## hcp elemental ruthenium
MS-PBEl results
average volume per atom: 13.4 Å3/atom
observed: volume 13.57 Å³/atom (diffraction)

## tetragonal intermetallic RhCo3Ag3Cu [P-4m2]
r²SCAN results
remark: doubtful: it relaxed to a cell whose proportions differ from the given one's by over 8%
average volume per atom: 14.1 Å3/atom

## rhombohedral chromium indium tantalum oxide Cr2InTaO6 [R3]
PET-OMat-S (machine-learned potential) results
average volume per atom: 12.2 Å3/atom

## tetragonal barium cadmium fluoride Ba2CdF6 [I4/mmm]
r²SCAN results
average volume per atom: 16.6 Å3/atom

## BeSnPSb [Cc]
r²SCAN results
average volume per atom: 23.7 Å3/atom

## orthorhombic strontium thallium selenide Sr2Tl2Se5 [Ima2]
r²SCAN results
average volume per atom: 31.3 Å3/atom

## rhombohedral InMg2SbO6 [R3], uniaxial [0001] strain of +1%
PET-OMAD-S (machine-learned potential) results
average volume per atom: 11.4 Å3/atom

## orthorhombic Al3Au2PtZr2Hf [Amm2], -4.5% equibiaxial strain in (001)
optB88-vdW results
average volume per atom: 17.5 Å3/atom

## rhombohedral titanium zirconium sulfide Ti3ZrS8 [R-3m]
rev-vdW-DF2 results
average volume per atom: 20.4 Å3/atom

## orthorhombic intermetallic RhNiPd4 [Amm2]
PET-OMat-S (machine-learned potential) results
average volume per atom: 14.5 Å3/atom

## tetragonal intermetallic Ta2Cd [I4/mmm]
SOGGA results
average volume per atom: 18.3 Å3/atom

## LiCrS2 [P-3m1]
GGA-PBEsol results
remark: not the ground state
average volume per atom: 15.2 Å3/atom
observed: volume 15.57 Å³/atom (diffraction)

## Ta2Mn3Ge [R-3m], spins 120° order
GGA-PBEsol results
average volume per atom: 13.3 Å3/atom

## monoclinic FeLiBr2I2 [C2]
r²SCAN results
average volume per atom: 36.2 Å3/atom

## Fe7Pt [Cmmm]
GGA-PBEsol results
average volume per atom: 11.7 Å3/atom

## monoclinic intermetallic MoAu4 [C2/m], +1% equibiaxial strain in (010)
PET-OMat-S (machine-learned potential) results
average volume per atom: 17.5 Å3/atom

## tetragonal silver antimony disulfide (AgSbS2) [I41/amd]
r²SCAN results
average volume per atom: 21.1 Å3/atom
observed: AgSbS2 (C2/c): volume 23.17 Å³/atom (diffraction)

## CoSi2 [C2/m]
r²SCAN results
average volume per atom: 12.4 Å3/atom
observed: CoSi2 (Fm-3m): volume 12.87 Å³/atom (diffraction)

## tetragonal yttrium uranium oxide YUO4 [I41/amd]
HSE results
average volume per atom: 12.5 Å3/atom

## hexagonal intermetallic Sr3PtIn3Sn2 [P-62m], uniaxial [0001] strain of +0.5%
GGA-PBEsol results
average volume per atom: 26.9 Å3/atom

## hexagonal intermetallic IrPb [P63/mmc]
r²SCAN results
average volume per atom: 21.1 Å3/atom
observed: volume 19.21 Å³/atom (diffraction)

## TiNb6In [Amm2], at 4.5 GPa
GGA-PBEsol results
average volume per atom: 17.3 Å3/atom

## trigonal thallium nickel aluminum fluoride TlNiAlF6 [P312], +3.6% equibiaxial strain in (0001)
PBEsol+U results
average volume per atom: 15.6 Å3/atom

## cubic niobium chromium carbide NbCr3C4 [Pm-3m]
DFT-LDA results
remark: doubtful
average volume per atom: 8.8 Å3/atom

## tetragonal SnPb4S3Se2 [I4/mmm], uniaxial [110] strain of +1%
GGA-PBEsol results
average volume per atom: 26.6 Å3/atom

## triclinic CdAg2GeSSe3 [P1]
r²SCAN results
average volume per atom: 25.5 Å3/atom

## tetragonal intermetallic Ta8In [I4/mmm]
MACE-MPA-0 (machine-learned potential) results
average volume per atom: 18.6 Å3/atom

## SnV2S5Te [P3m1], +1.5% biaxial strain in the (0001) plane
rev-vdW-DF2 results
average volume per atom: 20.1 Å3/atom

## trigonal ZrYSbO6 [P-31c]
HSE results
average volume per atom: 13.3 Å3/atom

## tetragonal europium copper phosphide EuCu4P3 [P4/mmm]
HSE results
average volume per atom: 15.3 Å3/atom
observed: volume 15.31 Å³/atom (293 K, diffraction)

## monoclinic ZnAg2SiSe2Te2 [C2]
GGA-PBEsol results
average volume per atom: 26.1 Å3/atom

## tetragonal Pb3Hg2S4Se [I-4m2]
GGA-PBEsol results
average volume per atom: 31.4 Å3/atom